Calculated properties

At the PET-OMat-S (machine-learned potential) level, IrPt3W4 in #42 (remark: without LO-TO splitting) shows a highest zone-center phonon of 194 cm⁻¹.
At the DFT (PBEsol) level, Cl6In2KLa in #146 shows a calculated smallest direct gap of 3.339 eV.
At the HSE06 hybrid DFT level, BaHf2O6Pb in #225 shows a calculated smallest direct gap of 4.488 eV.
At the MS-PBEl level, Co3Sb in #221 shows a volume of 12.1 Å³ per atom.
At the LDA (VWN) level, UGa in Cmmm (started as Cmmm) (remark: doubtful) shows a magnetic moment of 0.00 μB per atom.
At the HSE06 hybrid DFT level, CdSeTe2Zn2 in #156 (uniaxial [11-20] strain of +1.5%) shows a calculated smallest direct gap of 0.991 eV, an energy relative to the unstrained cell of 0.559 meV/atom and a uniaxial stress, positive in tension of 0.796 GPa.
According to r2SCAN meta-GGA, Lu3O4Br in P4/mmm (remark: doubtful: the cell is unstable against strain in DFT) has an elastic constant C44 of 3.06 GPa and a Poisson's ratio (Hill average) of 0.324.
At the DFT (PBEsol) level, CsF6LaPb in #143 (P3 ordered phase, 60% dissimilar pairs) shows a calculated band gap of 5.15 eV.
At the PET-MAD-S 1.6 (machine-learned potential) level, CuLa2Zn2 in #12 (remark: doubtful: it relaxed to a cell whose proportions differ from the given one's by over 8%) shows a volume of 23.2 Å³ per atom.
At the HSE06 hybrid DFT level, CrSeBr in C2/m (spins parallel) shows a calculated band gap of 1.48 eV.
According to r2SCAN meta-GGA, NbPt3 in P21/m has a volume of 15.7 Å³ per atom. Experimentally, NbPt3 (P21/m) has a volume of 15.35 Å³/atom (diffraction).
At the HSE06 hybrid DFT level, Bi4HfPt4Zr2 in #121 ([100]–[001] shear strain: +1.12%) shows an energy relative to the unstrained cell of 0.494 meV/atom and a shear stress of 0.579 GPa.
According to HSE06 hybrid DFT, CoIr2W in #38 has a density of states within about 0.2 eV of the Fermi level of 0.276 states/eV per atom, a spin polarisation near the Fermi level of 31.35 % and a largest spin moment on one atom of 2.014 μB.
At the OFR2 level, MoNb5 in #123 ([001]–[110] shear strain: +3.6%) shows a calculated band gap of 0.00 eV.
According to DFT-LDA, Ag4AuHf in #216 (in the unit cell of HfAuCu4) has a density of states within about 0.2 eV of the Fermi level of 0.547 states/eV per atom.
According to r2SCAN meta-GGA, IrSn2U in #71 has a magnetic moment of 0.68 μB per atom.
According to HSE06+D3(BJ), Mo2S8Ti in #164 (at 2 GPa) has a calculated band gap of 0.40 eV.
According to PET-OMat-S (machine-learned potential), Al6CoCu2Ir in #156 has a lowest optical phonon at the zone centre (negative if imaginary) of 85.89 cm⁻¹.
According to rVV10, Ti2Ir2Co2ZnGa in P-4m2 has a magnetic moment of 0.13 μB per atom.
At the r2SCAN meta-GGA level, CuPd5 in #65 shows a volume of 14.4 Å³ per atom.
At the r2SCAN meta-GGA level, NiV11 in #71 (remark: doubtful: the average over energy may be far from the value at the Fermi level itself, and can even change the other way) shows a density of states within about 0.4 eV of the Fermi level of 1.181 states/eV per atom.
According to HSE06 hybrid DFT, Al3Ga in #221 has a volume of 16.6 Å³ per atom.
According to rev-vdW-DF2, Br6HgMn in #12 has a formation energy of -0.68 eV per atom.
At the optB88-vdW level, SrPtGa6 in P4/mmm shows a formation energy of -0.51 eV per atom.